First-principles data

Crystal	Space group	Theory	Remark	Result	measured
triclinic GdBi30CrSe40S8	P1	r²SCAN+rVV10	the magnetic order is undecided	largest atomic moment 6.98 μB; magnetisation 0.02 T; lead of parallel spins over the best other order -1 meV per magnetic atom	-
monoclinic Fe7Ga3	C2/m	r²SCAN	-	largest atomic moment 2.72 μB; magnetisation 1.67 T; size of the spin polarisation at Fermi level 20 %; lead of parallel spins over the best other order 46 meV per magnetic atom	-
PbCo7F16	I422	r²SCAN+U	-	largest atomic moment 2.72 μB; magnetisation 0.13 T; lead of parallel spins over the best other order -14 meV per magnetic atom	-
orthorhombic Fe4B3	Immm	r²SCAN	-	largest atomic moment 1.94 μB; magnetisation 1.32 T; size of the spin polarisation at Fermi level 11 %; lead of parallel spins over the best other order 24 meV per magnetic atom	-
Th3Co3Sb4	I-43d	r²SCAN+rVV10	-	largest atomic moment 1.05 μB; magnetisation 0.16 T; size of the spin polarisation at Fermi level 100 %; lead of parallel spins over the best other order 23 meV per magnetic atom	-
triclinic Ca4Ni4CrO3(PO4)(P2O7)3	P1	r²SCAN+U	the magnetic order is undecided	largest atomic moment 1.75 μB; magnetisation 0.07 T; lead of parallel spins over the best other order -18 meV per magnetic atom	-
orthorhombic FeB4	Pnnm	r²SCAN	the magnetic order is undecided	largest atomic moment 0.13 μB; magnetisation 0.06 T; size of the spin polarisation at Fermi level 58 %; lead of parallel spins over the best other order 2 meV per magnetic atom	-
hexagonal BaRuO3	P6_3/mmc	r²SCAN	the magnetic order is undecided	largest atomic moment 1.12 μB; magnetisation 0.08 T; size of the spin polarisation at Fermi level 7 %; lead of parallel spins over the best other order -5 meV per magnetic atom	BaRuO3 (3C cubic perovskite, Pm-3m): saturation moment per atom = 0.16 μB
trigonal NaSc6N2	P3	r²SCAN	the magnetic order is undecided	largest atomic moment 0.48 μB; magnetisation 0.00 T; size of the spin polarisation at Fermi level 0.00 %; lead of parallel spins over the best other order -2 meV per magnetic atom	-
SrCa2Ru2O7	Cmc21	r²SCAN+rVV10	the magnetic order is undecided	largest atomic moment 1.12 μB; magnetisation 0.32 T; size of the spin polarisation at Fermi level 100 %; lead of parallel spins over the best other order 0.0 meV per magnetic atom	-
rhombohedral Bi25RuO40	R3	r²SCAN	the magnetic order is undecided	largest atomic moment 1.49 μB; magnetisation 0.03 T; lead of parallel spins over the best other order 0.0 meV per magnetic atom	-
Bi2CrVO8	I-4	r²SCAN+U	-	largest atomic moment 0.82 μB; magnetisation 0.08 T; size of the spin polarisation at Fermi level 100 %; lead of parallel spins over the best other order 7 meV per magnetic atom	-
rhombohedral CoZr4(AsO4)6	R-3	r²SCAN+U	the magnetic order is undecided	largest atomic moment 2.69 μB; magnetisation 0.07 T; lead of parallel spins over the best other order 0.0 meV per magnetic atom	-
triclinic CdMn12Al7Si11O44(AsO4)	P1	r²SCAN+U	the magnetic order is undecided	largest atomic moment 4.35 μB; magnetisation 0.14 T; lead of parallel spins over the best other order -3 meV per magnetic atom	-
YFe2	P-3m1	r²SCAN+rVV10	-	largest atomic moment 2.64 μB; magnetisation 0.95 T; size of the spin polarisation at Fermi level 46 %; lead of parallel spins over the best other order 73 meV per magnetic atom	YFe2 (Fd-3m): saturation moment per atom = 0.97 μB; YFe2 (MgCu2 type, Fd-3m): ordered moment = 1.77 μB (for Fe)
monoclinic Sc4NbC4	C2/m	r²SCAN	the magnetic order is undecided	largest atomic moment 0.06 μB; magnetisation 0.09 T; size of the spin polarisation at Fermi level 13 %	-
NiMo2O7	P-1	r²SCAN+U+rVV10	-	largest atomic moment 1.68 μB; magnetisation 0.00 T; lead of parallel spins over the best other order -2 meV per magnetic atom	-
tetragonal ScCo8Ru8InAl14	P-4m2	r²SCAN	-	largest atomic moment 0.95 μB; magnetisation 0.00 T; size of the spin polarisation at Fermi level 0.00 %; lead of parallel spins over the best other order -19 meV per magnetic atom	-
tetragonal Ba3Ru4O16	P-4	r²SCAN	the magnetic order is undecided	largest atomic moment 0.78 μB; magnetisation 0.18 T; size of the spin polarisation at Fermi level 100 %; lead of parallel spins over the best other order 0.0 meV per magnetic atom	-
cubic Mn3Ni8Ga5	Pm-3m	r²SCAN	-	largest atomic moment 3.68 μB; magnetisation 0.85 T; size of the spin polarisation at Fermi level 47 %; lead of parallel spins over the best other order 58 meV per magnetic atom	-
tetragonal SrFe2O4	I422	r²SCAN+U	-	largest atomic moment 3.67 μB; magnetisation 0.00 T; lead of parallel spins over the best other order -171 meV per magnetic atom	-
tetragonal Ba2SrLaRu2Nb2O12	P4_2/nnm	r²SCAN	-	largest atomic moment 0.34 μB; magnetisation 0.04 T; size of the spin polarisation at Fermi level 100 %; lead of parallel spins over the best other order 5 meV per magnetic atom	-
monoclinic MoIn31Sn16Te16	P2	r²SCAN+rVV10	-	largest atomic moment 2.19 μB; magnetisation 0.00 T; lead of parallel spins over the best other order -3 meV per magnetic atom	-
trigonal KInB2N2	P31m	r²SCAN	the magnetic order is undecided	largest atomic moment 0.10 μB; magnetisation 0.03 T; size of the spin polarisation at Fermi level 100 %	-
rhombohedral Cu3Mg16O19	R-3	r²SCAN+U	-	largest atomic moment 0.69 μB; magnetisation 0.00 T; lead of parallel spins over the best other order -1 meV per magnetic atom	-
monoclinic TiPd3Zn2	P2/m	r²SCAN	the magnetic order is undecided	largest atomic moment 0.28 μB; magnetisation 0.00 T; size of the spin polarisation at Fermi level 0.00 %; lead of parallel spins over the best other order -3 meV per magnetic atom	-
Sr3Sn	Pnma	r²SCAN	-	largest atomic moment 0.08 μB; magnetisation 0.00 T; lead of parallel spins over the best other order -30 meV per magnetic atom	-
Ra4Nb6O13	I4mm	r²SCAN	the magnetic order is undecided	largest atomic moment 0.24 μB; magnetisation 0.03 T; size of the spin polarisation at Fermi level 20 %	-
rhombohedral LaCuO3	-	HSE06	-	largest atomic moment 0.99 μB; magnetisation 0.00 T	-
LiReO3	Im-3	r²SCAN	-	largest atomic moment 0.62 μB; magnetisation 0.00 T; size of the spin polarisation at Fermi level 0.00 %; lead of parallel spins over the best other order -51 meV per magnetic atom	-
rhombohedral CoHf(BO3)2	R-3	r²SCAN+U	-	largest atomic moment 2.66 μB; magnetisation 0.00 T; lead of parallel spins over the best other order -1 meV per magnetic atom	-
monoclinic Ta5SeS2	Pm	r²SCAN+D4	-	largest atomic moment 0.17 μB; magnetisation 0.00 T; size of the spin polarisation at Fermi level 0.00 %	-